Calculated properties

AlB5N6 (P-62m, no. 189), -4.5% uniaxial strain along [1-100]; PBE+D3(BJ); strain averaged over the two transverse directions: 0.625 %
WMoSe4, 2D sheet, -2% biaxial strain in its plane; PET-MAD-S 1.6 (machine-learned potential); lowest optical-branch frequency at the BZ center (negative for an imaginary mode): 106.1 cm⁻¹
TaNbCo6 (P4/mmm), +2% uniaxial strain along [100]; LDA; mean atomic volume: 11.3 Å³ per atom
tausonite (SrTiO3); LDA; mean atomic volume: 11.5 Å³ per atom; vs measured: volume 11.91 Å³/atom (diffraction)